DFT results

orthorhombic MgSn2Cd2S5 (Imm2), +1.6% biaxial strain parallel to (010)
functional: PET-OMat-S (machine-learned potential)
mean atomic volume: 22.5 A^3/atom

FeSb (Cmcm), +1% biaxial strain in the (001) plane
functional: PET-OMat-S (machine-learned potential)
mean atomic volume: 17.8 A^3/atom

c-zirconium oxide, at 1.5 gigapascals
functional: PBE
mean atomic volume: 11.1 A^3/atom
lab value: ZrO2 (Fm-3m) at ambient pressure: volume 10.99 Å³/atom (diffraction)

B2 NiMn
functional: PBE
mean atomic volume: 12.6 A^3/atom
lab value: volume 13.23 Å³/atom (diffraction)